Computed values

1. tetragonal B$_{2}$Nb$_{2}$Ta (P4/mbm), +3% (001) biaxial strain: r2SCAN volume 13.2 Å³ per atom
2. monoclinic AlGaHfMoO$_{8}$ (Cm), -2.4% (010) biaxial strain: PET-MAD-S 1.6 (machine-learned potential) volume 11.9 Å³ per atom
3. HfTi3O8 (Cm): PET-MAD-S 1.6+D3(BJ) (machine-learned potential) volume 12.5 Å³ per atom
4. cubic CdCl$_{3}$Cs: LDA volume 27.4 Å³ per atom [measured: volume 28.12 Å³/atom (diffraction)]
5. Hf3Mn8Al (R3m): PBE volume 13.6 Å³ per atom
6. Th2P2SeS (P21/m), at 2 GPa: r2SCAN volume 22.2 Å³ per atom
7. trigonal AlGaInP$_{3}$ (P3m1): PBE volume 22.7 Å³ per atom
8. cubic Au$_{2}$TlY (Fm$\bar{3}$m), at 0.5 GPa: r2SCAN volume 21.7 Å³ per atom